How well do first-principles methods describe K2Ce(PO4)2 (P21/c)?

Band gap: calculated: HSE06 3.12 eV; r2SCAN 1.76 eV | experiment: 2.46 eV (optical absorption)
Bulk modulus: calculated: r2SCAN 56.7 GPa | experiment: 52 GPa (monoclinic, high-pressure powder XRD)